DFT results

crystal & space group & case & measured & method & remark & result \\
\hline
magnesium beryllium cadmium telluride (Mg$_2$BeCd$_3$Te$_6$) & P3m1 & - & - & HISS & - & computed widest gap near the Fermi level 2.379 eV; computed gap between filled and empty levels 2.379 eV \\
scheelite-type CaMoO4 & I41/a & H substituting for O, 1 in 16 & undoped CaMoO4 (I41/a): band gap 3.87 eV (powder, optical band gap) & HSE12s & - & computed widest gap near the Fermi level 2.654 eV; computed gap between filled and empty levels 2.571 eV; net spin moment of the cell 1 μB; largest spin moment on one atom 0.490 μB \\
yttrium scandium aluminum nitride (Y$_2$ScAlN$_4$) & I-4 & neutral Sc$_{\mathrm{Y}}$ (site 1 of 2), 40-site supercell & - & PBEsol & - & computed widest gap near the Fermi level 2.130 eV; computed gap between filled and empty levels 2.130 eV \\
ordered WS$_{0.5}$Se$_{0.5}$Te & P3m1 & - & - & GW (G₀W₀@r2SCAN) & - & computed widest gap near the Fermi level 0.709 eV; computed gap between filled and empty levels 0.709 eV \\
TiHfS$_3$Se & P-1 & Y$_{\mathrm{Hf}}$ (site 1 of 2), 1 in every 4 substituted & - & HSE06+D3(BJ) & - & computed widest gap near the Fermi level 0.471 eV; computed gap between filled and empty levels 0.000 eV \\
galena (PbS) & - & Mo$_{\mathrm{Pb}}$, 1 in every 16 substituted & undoped PbS (Fm-3m): band gap 0.41 eV (bulk) & M08-HX & doubtful: the moment doesn't fit the electron count, so bands are partly filled on this k-mesh & computed widest gap near the Fermi level 1.821 eV; computed gap between filled and empty levels 0.000 eV; net spin moment of the cell 3 μB; largest spin moment on one atom 2.638 μB \\
ordered ZnS$_{0.5}$Se$_{0.5}$ & Cm & neutral Se$_{\mathrm{S}}$ (site 2 of 4), 32-site supercell & - & HSE06 & - & computed widest gap near the Fermi level 2.699 eV; computed gap between filled and empty levels 2.699 eV \\
delafossite InAgO$_2$ & R-3m & Ge$_{\mathrm{Ag}}$, 1 in every 13 substituted & undoped InAgO2 (3-layer polytype, R-3m): band gap 2.1 eV (powder, diffuse reflectance) & LDA & - & computed widest gap near the Fermi level 0.637 eV; computed gap between filled and empty levels 0.000 eV \\
Sr3Al2O6 & I4/mmm & - & Sr3Al2O6 (Pa-3): band gap 6.3 eV & HSE06 & - & computed widest gap near the Fermi level 3.677 eV; computed gap between filled and empty levels 3.677 eV \\
eulytine (Bi$_4$Si$_3$O$_{12}$) & - & Au$_{\mathrm{Bi}}$, 1 in every 8 substituted & undoped Bi4Si3O12 (I-43d): optical gap 4.35 eV (single crystal, transmission cut-off wavelength) & TASK & doubtful & computed widest gap near the Fermi level 3.050 eV \\
MgLa2TiO6 & P21/c & Ce substituting for La, 1 in 8 & - & HSE06 & doubtful & computed widest gap near the Fermi level 2.596 eV \\
Sr3SiO & Imma & Ge substituting for Si, 1 in 8 & Sr3SiO (Pnma): optical gap 0.84 eV (from a Tauc plot for a direct gap, at room temperature, by diffuse reflectance, on a pressed powder) & HSE06 & - & computed widest gap near the Fermi level 0.604 eV; computed gap between filled and empty levels 0.604 eV \\
Sr2CoReO6 & P21/c & N substituting for O (site 1 of 3), 1 in 24 & - & PBE0 & not the ground state & computed widest gap near the Fermi level 1.370 eV; computed gap between filled and empty levels 1.370 eV; net spin moment of the cell 9 μB; largest spin moment on one atom 2.677 μB \\
Mg4Pb4S7Se & C2/m & Ag substituting for Mg (next to 5 S and 1 Se), 1 in 8 & - & LDA & - & computed widest gap near the Fermi level 0.610 eV; computed gap between filled and empty levels 0.000 eV \\
MgMnC2O6 & R-3 & neutral Mg-on-Mn antisite, 40-atom cell & - & TPSS & - & computed widest gap near the Fermi level 2.734 eV; computed gap between filled and empty levels 2.734 eV \\
Hf2S3Se & - & sheet & - & TASK & - & computed widest gap near the Fermi level 1.937 eV; computed gap between filled and empty levels 1.937 eV \\
ZB InAs & - & Te$_{\mathrm{In}}$, 1 in every 16 substituted & undoped InAs (F-43m): band gap 0.35 eV (bulk) & HSE06 & - & computed widest gap near the Fermi level 0.480 eV; computed gap between filled and empty levels 0.000 eV \\
potassium palladium hydride (KPdH) & Cmcm & - & - & PBEsol0 & - & computed widest gap near the Fermi level 2.500 eV; computed gap between filled and empty levels 2.500 eV \\
pyrite-type MgO$_2$ & - & Br$_{\mathrm{Mg}}$, 1 in every 8 substituted & MgO2 (Pa-3): optical gap 4.41 eV (nanostructure, UV-Vis absorption) & HSE06 & - & computed widest gap near the Fermi level 2.578 eV; computed gap between filled and empty levels 1.840 eV; net spin moment of the cell 3 μB; largest spin moment on one atom 1.181 μB \\
gallium telluride (Ga$_2$Te$_5$) & I4/m & Pb$_{\mathrm{Ga}}$, 1 in every 16 substituted & Ga2Te5 (I4/m): smallest direct gap 1.36 eV (film, optical absorption corrected for scattering) & HSE06 & - & computed widest gap near the Fermi level 0.648 eV; net spin moment of the cell 1 μB; largest spin moment on one atom 0.151 μB \\
Mo$_3$S$_5$Te & - & neutral V$_{\mathrm{S}}$ (site 4 of 5) in a sheet, 27-site supercell & - & HSE06 & - & computed widest gap near the Fermi level 1.612 eV; computed gap between filled and empty levels 1.612 eV \\
rubidium cobalt iodide (Rb$_2$CoI$_4$) & P2$_1$/m & - & - & HSE06 & - & computed widest gap near the Fermi level 3.215 eV; computed gap between filled and empty levels 3.215 eV; largest spin moment on one atom 2.575 μB \\
MoBiF6 & R-3 & neutral Bi-on-Mo antisite, 32-atom cell & - & RS-DDH & - & computed widest gap near the Fermi level 4.727 eV; computed gap between filled and empty levels 4.727 eV; net spin moment of the cell 9 μB; largest spin moment on one atom 2.006 μB \\
Sr$_2$OBr$_2$ & Ibam & - & - & DD-r2SCANH & - & computed widest gap near the Fermi level 6.268 eV; computed gap between filled and empty levels 6.268 eV \\